Computed values

MgIn2GeO6 (P-6m2) was studied in MACE-MPA-0 (machine-learned potential), where its atomic volume equals 12 Å³/atom.
Within MACE-MPA-0 (machine-learned potential), ThHf2O6 (C2/m) is found to have an atomic volume of 15 Å³/atom.
Within PET-MAD-S 1.6 (machine-learned potential), MgBe2As2 (P-3m1) is found to have an atomic volume of 16 Å³/atom.
ordered Ge0.5Si0.5O2 (P21/c) (+0.5% [010] uniaxial strain) was studied in PET-OMAD-S (machine-learned potential), where its atomic volume equals 9 Å³/atom.
Within LDA, zinc orthotellurate (Zn3TeO6) (R3) (remark: doubtful: it includes the strain energy of another functional's geometry) is found to have a heat of formation of -1.6 eV per atom.
Bi2RuFeO6 (R3) ((0001) plane strained biaxially by +3%) was studied in PBEsol, where its unit-cell parameter a equals 5.787 Å, its cell length c equals 12.65 Å, its ρ equals 9.111 g/cc, its average nearest-neighbor distance ⟨d_NN⟩ equals 2.100 Å, its shortest Ru–neighbor distance in the first coordination shell equals 2.040 Å and its first-shell Ru bond distance (max.) equals 2.041 Å.
A two-dimensional crystal of ZrTiSnS6 (cell parameters taken from ZrTiSnSe6) was studied in LDA (remark: doubtful), where its VBM depth below vacuum equals 6.7 eV.
Within PBEsol, V3Re7 (P3m1) is found to have an atomic volume of 14 Å³/atom.
ordered Sn0.25Si0.25Ge0.5 (R-3m) ((0001) plane strained biaxially by +0.75%) was studied in TPSS, where its density of states within about 0.2 eV of the Fermi energy equals 0.180 states/eV per atom.
Within LDA, PbZnSSe (P3m1) is found to have a hole effective mass m_h* harmonically averaged over directions of 0.538 m_0.
CdSb2 (Pna21) was studied in PET-OMat-S (machine-learned potential), where its atomic volume equals 37 Å³/atom.
Within rSCAN, InBSb2 (R3m) is found to have a computed E_gap of 0.0 eV.
Within PBE, anatase TiO2 (I41/amd) (-2% uniaxial strain along [110]) (remark: without LO-TO splitting) is found to have a highest optical phonon frequency at Γ of 620 cm⁻¹. Measurements on unstrained TiO2 (anatase, I41/amd) find a highest zone-centre phonon of 639 cm⁻¹ (powder, Raman).
Within PET-MAD-S 1.6 (machine-learned potential), ordered NbSn0.5Ge0.5O4 (Cmm2) is found to have a lowest optical-branch frequency at the BZ center (negative for an imaginary mode) of -88.68 cm⁻¹.
Within revPBE, cadmium sulphide (CdS) (P63mc) (initially P63mc) (remark: doubtful: it includes the strain energy of another functional's geometry) is found to have a heat of formation of -0.6 eV per atom. When CdS (hexagonal, P63mc) is measured, the formation enthalpy is -161.9 kJ/mol, or -0.839 eV/atom.
Within LDA, Heusler MnNi2Si is found to have a density of states within about 0.2 eV of the Fermi energy of 0.705 states/eV per atom, a Fermi velocity averaged over the Fermi surface of 3.744 10⁵ m/s, a spin polarization near the Fermi level of -30.47 % and a maximum local spin moment of 3.163 μB.